Q: What does PET-OMAD-S (machine-learned potential) give for orthorhombic TiSiS4 (Cmmm)?
A: The atomic volume is 17.8 Å3/atom.

Q: What does MACE-MPA-0 (machine-learned potential) give for trigonal gadolinium scandate (P3m1) (m/n superlattice, m = 3, n = 3)?
A: The atomic volume is 12.9 Å3/atom.
As measured, GdScO3 (Pnma) has a volume of 12.47 Å³/atom (diffraction).

Q: What does PET-OMAD-S (machine-learned potential) give for Pb2GeSn (P3m1)?
A: The atomic volume is 34.8 Å3/atom.

Q: What does PET-MAD-S 1.6 (machine-learned potential) give for monoclinic ordered Zn0.25Cd0.25Hg0.5S (Pm) (m/n superlattice, m = 3, n = 3)?
A: The atomic volume is 24.2 Å3/atom.

Q: What does DFT (PBE) give for LuYO3 (P3m1)?
A: The atomic volume is 13.2 Å3/atom.

Task: estimate the PET-OMat-S (machine-learned potential) result for orthorhombic MnFeCo6 (Pmm2) (m/n superlattice, m = 1, n = 1).
Answer: atomic volume 10.7 Å3/atom

Task: estimate the revPBE result for trigonal ordered Cd0.25Mg0.25Zn0.5Se0.5S0.5 (P3m1) (m/n superlattice, m = 4, n = 4).
Answer: atomic volume 25.3 Å3/atom

Q: What does PET-OMAD-S (machine-learned potential) give for hexagonal LuAuSn (P63mc)?
A: The atomic volume is 22.1 Å3/atom.
In experiments on LuAuSn (F-43m), the volume is 23.58 Å³/atom (diffraction).

Q: What does Stillinger-Weber (force field) give for trigonal ordered Hg0.5Zn0.5Se0.5S0.5 (P3m1)?
A: The atomic volume is 24.0 Å3/atom.

Task: estimate the r2SCAN meta-GGA result for trigonal ZnPbHg2S2Te2 (P3m1) (m/n superlattice, m = 3, n = 3).
Answer: atomic volume 30.7 Å3/atom

Task: estimate the SevenNet-l3i5+D3(BJ) (machine-learned potential) result for trigonal TiSnSe4 (P3m1).
Answer: atomic volume 23.6 Å3/atom

Task: estimate the MACE-MPA-0 (machine-learned potential) result for antiperovskite lithium oxybromide.
Answer: atomic volume 12.8 Å3/atom
Experiment gives it a volume of 13.35 Å³/atom (diffraction).

Task: estimate the r2SCAN meta-GGA result for tetragonal Cu2In5Sn (P4mm).
Answer: atomic volume 22.0 Å3/atom

Task: estimate the r2SCAN meta-GGA result for monoclinic HfZr2MoN4 (Cm).
Answer: atomic volume 11.8 Å3/atom

Q: What does DFT (PBEsol) give for tetragonal ordered Cd0.5Zn0.5S (P-4m2)?
A: The atomic volume is 22.1 Å3/atom.

Task: estimate the PW91 result for wurtzite aluminum arsenide (P63mc).
Answer: atomic volume 23.5 Å3/atom
Measurements on AlAs (F-43m) find a volume of 22.67 Å³/atom (diffraction).

Q: What does DFT-LDA give for Ti2SeS (Pmc21) (1 + 1 superlattice)?
A: The atomic volume is 15.4 Å3/atom.

Q: What does PW91 give for trigonal ordered Mo0.5W0.5N (P-3m1) (m/n superlattice, m = 1, n = 1)?
A: The atomic volume is 10.2 Å3/atom.

Q: What does SevenNet-l3i5 (machine-learned potential) give for rhombohedral InGaO3 (R3c)?
A: The atomic volume is 11.5 Å3/atom.
Measurements on InGaO3 (P63/mmc) find a volume of 11.42 Å³/atom (diffraction).

Task: estimate the GFN1-xTB (tight binding) result for diamond-cubic Ge (Fd-3m).
Answer: atomic volume 24.4 Å3/atom
In the lab, it shows a volume of 22.63 Å³/atom (298 K, diffraction).

Task: estimate the PET-OMAD-S (machine-learned potential) result for orthorhombic lead bromochloride (Cmmm) (m/n superlattice, m = 1, n = 1).
Answer: atomic volume 35.0 Å3/atom

Task: estimate the PBE+D3(BJ) result for tetragonal ordered Sr0.5Ca0.5H2 (P4/nmm) (m/n superlattice, m = 2, n = 2).
Answer: atomic volume 14.5 Å3/atom

Task: estimate the PBE+D3(BJ) result for monoclinic ZrSnSe2S2 (Cm) (m/n superlattice, m = 1, n = 1).
Answer: atomic volume 24.0 Å3/atom

Task: estimate the DFT-LDA result for tetragonal PbSnSeS (P4/mmm).
Answer: atomic volume 25.2 Å3/atom